First-principles data

Within HSE, CsNH4O (C2/m, monoclinic) is found to have a calculated smallest direct gap of 5.50 eV and a calculated band gap with SOC of 5.49 eV.
hexagonal diamond Si (P63/mmc, hexagonal) was studied in HSE, where its calculated smallest direct gap equals 1.69 eV and its calculated band gap with SOC equals 0.95 eV. Measurements on it find a band gap of 1.2 eV (4-layer polytype, optical transmission). Measurements on Si (Fd-3m) find a smallest direct gap of 3.4 eV (298 K, at Γ).
SrS2O6 (R3, rhombohedral) was studied in r2SCAN+rVV10, where its calculated smallest direct gap equals 6.20 eV.
Na2NiRhF8 (Cmmm) was studied in HSE, where its calculated smallest direct gap equals 1.51 eV.
Y3Fe4CmO12 (Pm, monoclinic) was studied in HSE, where its calculated smallest direct gap equals 3.64 eV and its calculated band gap with SOC equals 3.15 eV.
Within r2SCAN+rVV10, LiTl2CuCl4 (Fddd) is found to have a calculated smallest direct gap of 1.99 eV and a calculated band gap with SOC of 1.75 eV.
Within HSE, Ba2TbO3Cl (P4/nmm) (remark: 4f levels left out) is found to have a calculated smallest direct gap of 4.78 eV.
Ba3Bi2F12 (barium bismuth fluoride) (P1, triclinic) was studied in HSE, where its calculated smallest direct gap equals 6.77 eV, its calculated band gap with SOC equals 5.73 eV and its calculated E_g^dir (with SOC) equals 5.76 eV.
Cs2PbI4 (C2/m) was studied in HSE, where its calculated smallest direct gap equals 3.34 eV, its calculated band gap with SOC equals 2.50 eV and its calculated E_g^dir (with SOC) equals 2.67 eV.
Cu3Pb3Sr3O8Cl (Pm, monoclinic) was studied in HSE, where its calculated smallest direct gap equals 0.68 eV.
Pb3Po2I2 (C2/m, monoclinic) was studied in HSE, where its calculated smallest direct gap equals 1.27 eV, its calculated band gap with SOC equals 0.07 eV and its calculated E_g^dir (with SOC) equals 0.16 eV.
Within HSE, GaRh5S8 (F-43m) is found to have a calculated smallest direct gap of 0.64 eV.